tetragonal In2PdLaSi [I4mm, #107] | r²SCAN | volume 23 Å³/atom
orthorhombic RhSrBaH5 [Imm2, #44], uniaxially strained by +2.4% along [100] | HSE | volume 15 Å³/atom
orthorhombic La2BaO4 [Cmcm, #63] | HSE | volume 18 Å³/atom
BaCa3S4 [Cmmm] | TPSS | volume 26 Å³/atom
rhombohedral Sc3YO6 [R-3, #148] | LDA | volume 13 Å³/atom
triclinic C12H24N2S2 [P-1, #2], under 4.5 GPa pressure | PET-OMat-S+D3(BJ) (machine-learned potential) | volume 7 Å³/atom
tetragonal NbCrF6 [P4/mmm, #123], ferromagnetic order | r²SCAN | volume 16 Å³/atom [measured: NbCrF6 (I4/mmm): volume 16.22 Å³/atom (293 K, diffraction)]
TaNbC2 [P-6m2], at 10 GPa | optB88-vdW | volume 11 Å³/atom
orthorhombic AlYO3, under biaxial strain of +1% in the (100) plane | GGA-PBEsol | volume 10 Å³/atom [measured: unstrained AlYO3 (P63/mmc): volume 12.34 Å³/atom (diffraction)]
monoclinic SnGeSi4N8 [Pm, #6], uniaxially strained by +1% along [100] | GFN1-xTB (tight binding) | volume 12 Å³/atom
tetragonal Al6CuCoPt4 [I4/mmm, #139] | PET-OMAD-S (machine-learned potential) | volume 14 Å³/atom
cubic Ag3TeSe4 [Pm-3m, #221], 50% unlike-species pairs, C2/m ordering | GGA-PBEsol | volume 21 Å³/atom